Calculated properties

## pyrochlore La₂Ti₂O₇ in Fd3̄m, no. 227
SCAN results
computed band-gap energy: 3.22 eV
experiment: La2Ti2O7 (layered perovskite, P21): band gap = 4.05 eV (powder, UV-Vis diffuse reflectance)

## PtPdS4 in P21/c
rev-vdW-DF2 results
lattice parameter along the a axis: 7.731 angstrom
cell length b: 5.471 angstrom
unit-cell parameter c: 5.559 angstrom
ρ_calc: 6.075 g/cm³
average nearest-neighbor distance: 2.194 angstrom
lattice angle β of the conventional cell: 92.56 deg

## YAg₂GaH₈ in I4̄, no. 82
PET-MAD-S 1.6 (machine-learned potential) results
softest optical mode frequency at q = 0 (negative if unstable): 52.99 cm⁻¹

## ordered Sn₀.₂Si₀.₈C in P3m1, no. 156, (0001) in-plane biaxial strain of -0.75%
GLLB-SC results
computed band-gap energy: 1.68 eV

## ScIn₄AlN₆ in Cm, no. 8, ε_[100] = +2%, uniaxial
PBE results
maximum first-shell bond length around aluminum: 2.000 angstrom
average transverse strain: -0.618 %

## AuAg2In in P-6m2
PBEsol results
lattice parameter along the a axis: 2.993 angstrom
unit-cell parameter c: 9.343 angstrom
ρ_calc: 12.08 g/cm³
average nearest-neighbor distance: 2.883 angstrom

## Ru₂Rh₃Co₃ in P3m1, no. 156, +3% equibiaxial strain in (0001), other strain components zero
PBEsol results
net spin moment: 0.81 μ_B/atom

## Ca₂FeO₃Cl, atomically thin sheet, strained +2% along both in-plane axes
r²SCAN results
remark: doubtful
DOS near EF (about ±0.2 eV): 0.079 states/eV per atom
degree of spin polarisation around EF: -21.31 %

## HfNbO4 in R-3m
r²SCAN results
DOS near EF (about ±0.2 eV): 0.973 states/eV per atom

## ordered Zr₀.₅Ti₀.₅Si in Pmn2₁, no. 31, ε_[010] = -1.5%, uniaxial
r²SCAN results
remark: doubtful: the average over energy may be far from the value at the Fermi level itself, and can even change the other way
DOS near EF (about ±0.2 eV): 0.262 states/eV per atom

## ZnSnN₂ in R3m, no. 160, (0001) in-plane biaxial strain of +2%
r²SCAN results
lattice parameter along the a axis: 3.459 angstrom
unit-cell parameter c: 16.23 angstrom
ρ_calc: 6.284 g/cm³
average nearest-neighbor distance: 2.052 angstrom
minimum distance from Zn to its nearest neighbors: 2.063 angstrom
maximum first-shell bond length around zinc: 2.104 angstrom

## K₂GeAs₂ in Ibam, no. 72
WC results
computed minimum direct energy gap: 0.908 eV

## spinel LiTi₂O₄ in Fd3̄m, no. 227, (001) in-plane biaxial strain of +0.75%
GFN1-xTB (tight binding) results
DOS near EF (about ±0.4 eV): 0.504 states/eV per atom
E_strain: 0.482 meV atom⁻¹
mean in-plane stress σ∥ (positive = tensile): 1.168 GPa

## AgCuAl₂ in P6̄m2, no. 187, (0001) in-plane biaxial strain of -0.5%
PET-MAD-S 1.6 (machine-learned potential) results
softest optical mode frequency at q = 0 (negative if unstable): 66.75 cm⁻¹

## SnSrTi2O6 in Amm2
PBEsol results
softest optical mode frequency at q = 0 (negative if unstable): -52.68 cm⁻¹

## CrRuO₃ in R3c, no. 161
PBE results
remark: not the ground state
average volume per atom: 10.2 Å³ per atom

## Cu2Ga2HfSnO8 in Imm2
SevenNet-l3i5 (machine-learned potential) results
average volume per atom: 11.9 Å³ per atom

## α-GdB₃O₆
TPSS results
net spin moment: 0.70 μ_B/atom

## TaGe₂Sb in P3m1, no. 156
r2SCAN+rVV10 results
DOS near EF (about ±0.4 eV): 0.467 states/eV per atom

## TaC in F-43m, +4.5% shear strain between [001] and [110]
PET-MAD-S 1.6 (machine-learned potential) results
E_strain: 7.600 meV atom⁻¹
shearing stress (τ): 3.918 GPa

## ReSSe in P6̄m2, no. 187
PBE+D3(BJ) results
lattice parameter along the a axis: 3.176 angstrom
unit-cell parameter c: 12.32 angstrom
ρ_calc: 9.168 g/cm³
average nearest-neighbor distance: 2.466 angstrom

## 4H-SiC, under uniaxial strain of +2% in the [112̄0] direction, other dimensions fixed
MACE-MPA-0 (machine-learned potential) results
remark: without LO-TO splitting
highest Γ-point phonon frequency: 866 cm⁻¹
experiment: unstrained SiC (3-layer polytype, F-43m): highest zone-centre phonon = 795 cm⁻¹ (Raman)

## Al₃As₂Sb in P3m1, no. 156, ε_[0001] = +1.5%, uniaxial
PBEsol results
average transverse strain: -0.319 %

## Mn₂CoNi₅ in Pmmm, no. 47
SCAN results
net spin moment: 1.52 μ_B/atom